First-principles data

Q: What does HISS give for GeS2 [I-42d] (+3% biaxial strain in the (001) plane)?
A: The volume is 24.7 A^3/atom.
As measured, unstrained GeS2 (I-42d) has a volume of 22.88 Å³/atom (diffraction).

Task: estimate the PET-OMat-S (machine-learned potential) result for PdPtSr4 [C2/m, no. 12] (constrained to the Ba4PtPd lattice).
Answer: softest optical mode frequency at q = 0 (negative if unstable) 31.19 cm^-1

Task: estimate the PBEsol result for B4AlN2As3 [R3m, no. 160].
Answer: volume 11.6 A^3/atom

Task: estimate the PBEsol result for FePdPt2 [P4/mmm] (-1.5% uniaxial strain along [110]).
Answer: N(E) within ~0.2 eV of EF 1.075 states/eV per atom, largest single-site spin moment (m_max) 3.244 μ_B, energy relative to the unstrained structure 3.115 meV atom⁻¹ and tension-positive uniaxial stress -4.837 GPa